Simulation summary

Fe2AlB2 MAB phase | r2SCAN meta-GGA | shear modulus of elasticity 157 GPa | Young's modulus (Y) 383 GPa [experimental value: shear modulus = 107.7 GPa (298 K, mechanical resonance), Young's modulus = 264.5 GPa (298 K, mechanical resonance)]
CuRuO3 [R-3m] | r2SCAN+U | formation energy per atom -0.77 eV atom⁻¹